Computed values

r2SCAN meta-GGA gives CrB-type zirconium monosilicide a bulk modulus of 149 GPa.
SevenNet-0 (machine-learned potential) predicts that InAlO3 [R3] has a bulk modulus of 145 GPa.
DFT-LDA predicts that Ba2AsTaO6 [Fm-3m, #225] has a bulk modulus of 165 GPa.
SevenNet-l3i5 (machine-learned potential) gives TaSi3C2Ge2 [Pm, #6] a bulk modulus of 123 GPa.
SevenNet-l3i5+D3(BJ) (machine-learned potential) predicts that ordered Mg0.8Zn0.2O [R-3m, #166] has a bulk modulus of 154 GPa.
PET-OMat-S (machine-learned potential) gives GaAlNP [P3m1, #156] a bulk modulus of 111 GPa.
PET-MAD-S 1.6 (machine-learned potential) gives ordered Sc0.8In0.2N [R-3m, #166] a bulk modulus of 197 GPa.
SevenNet-l3i5 (machine-learned potential) predicts that HfWN2 [P-6, #174] has a bulk modulus of 267 GPa.
As measured, ZrGeO4 (I41/a) has a bulk modulus of 238 GPa (high-pressure angle-dispersive powder X-ray diffraction). PET-MAD-S 1.6 (machine-learned potential) gives scheelite zirconium orthogermanate a bulk modulus of 220 GPa.
In experiments on InSb (F-43m), the bulk modulus is 47 GPa (zincblende). DFT (PBEsol) predicts that indium monoantimonide-I has a bulk modulus of 44 GPa.
Measurements on CrN (Fm-3m) find a bulk modulus of 257 GPa (powder, 300 K, synchrotron X-ray diffraction in a large-volume press). DFT-LDA predicts that cubic chromium(III) nitride (remark: not the ground state) has a bulk modulus of 343 GPa.
GFN1-xTB (tight binding) gives Al7GaP4As4 [Pmm2] a bulk modulus of 68 GPa.
DFT (PBE) gives ordered Ga0.5Al0.5As0.5Sb0.5 [P3m1, #156] a bulk modulus of 54 GPa.
Measurements on ThS (Fm-3m) find a bulk modulus of 145 GPa (static compression). rVV10 predicts that rock-salt thorium monosulphide has a bulk modulus of 114 GPa.
DFT (PBE) predicts that AlSc2N3 [P-3m1] has a bulk modulus of 212 GPa.
DFT (PBE) predicts that RuSe2 [Pnnm] (on the lattice of FeSe2) has a bulk modulus of 217 GPa.
MACE-MPA-0 (machine-learned potential) gives YLaSi2O7 [C2] a bulk modulus of 121 GPa.
DFT (PBEsol) predicts that CsKNb2O6 [P4/mmm] has a bulk modulus of 185 GPa.
PET-OMat-S (machine-learned potential) predicts that ordered Sn0.25Si0.75 [Fmm2, #42] (in the unit cell of GeSi3) has a bulk modulus of 105 GPa.
Measurements on HfN (Fm-3m) find a bulk modulus of 306 GPa (rock salt, from single-crystal elastic constants). DFT (PBEsol) predicts that rock-salt hafnium(III) nitride [Fm-3m, #225] (remark: doubtful) has a bulk modulus of 294 GPa.
MACE-MPA-0 (machine-learned potential) gives Mn3PdNi4 [Cmmm, #65] a bulk modulus of 142 GPa.
DFT (PBEsol) gives ordered Cd0.5Zn0.5S0.5Se0.5 [P3m1, #156] a bulk modulus of 60 GPa.
PBE+D3(BJ) predicts that ordered Hf0.5Zr0.5I4 [P2, #3] has a bulk modulus of 11 GPa.
MACE-MPA-0 (machine-learned potential) predicts that ThZr2O6 [C2/m, #12] has a bulk modulus of 129 GPa.